[r²SCAN] trigonal TaWCN (P3m1): atomic volume = 11 Å³ per atom
[DD-r2SCANH with spin-orbit coupling] HgZn3Te4 (I-42m): energy by which the lowest direct gap exceeds the band gap with the DD-r2SCANH functional = 0.00 eV
[HSE06] RbTiVS4 (Cm): calculated E_g^dir = 1.15 eV
[r²SCAN] Ba4Nb3O12 (P63mc) (remark: the magnetic order is undecided): net magnetization = 0.1 μB per atom
[HSE06+D3] Ba3Ag(PF6)8 (Amm2): atomic volume = 14 Å³ per atom
[r²SCAN] orthorhombic Sr2CO4 (Pnma): mass density = 4.96 g/cc, decomposition energy ΔE_d (compound minus competing phases) = 58 meV atom⁻¹, cohesive energy E_c = 5.76 eV/atom
[the study of a defect (r2SCAN+rVV10, against HSE06's band edges)] rhombohedral TlYTe2 (R-3m), H_i defect: E_form (mid-gap Fermi level, growth conditions favoring the defect) = 1.10 eV
[r²SCAN] trigonal FePd2 (P-3m1), (01-11) face: vacuum work function = 4.8 eV
[r²SCAN] tetragonal Sc3Se4 (I4/mmm): net magnetization = 0.0 μB per atom
[r²SCAN] monoclinic Zr2GeSeS4 (P2_1/m): formation enthalpy = -1.4 eV/atom
[DD-RSH-CAM with spin-orbit coupling] half-Heusler TiIrSb (F-43m): calculated energy gap = 1.5 eV [observed: optical gap = 2.4 eV (diffuse reflectance)]
[r²SCAN] Nb5MoSb2 (P-4m2): atomic volume = 18 Å³ per atom
[r²SCAN] orthorhombic Ti3Ru6AlSi2 (Immm), (132) face: surface energy per unit area = 2.6 J/m^2
[r²SCAN] tetragonal BaHf12Se8 (P4/mmm): shear elastic modulus = 30 GPa, Young's modulus (Y) = 75 GPa
[r2SCAN+rVV10] cubic BN: net magnetization = 0.0 μB per atom
[r²SCAN] BiCuOS (P4/nmm), (103) surface (remark: may be polar): surface energy per unit area = 0.6 J/m^2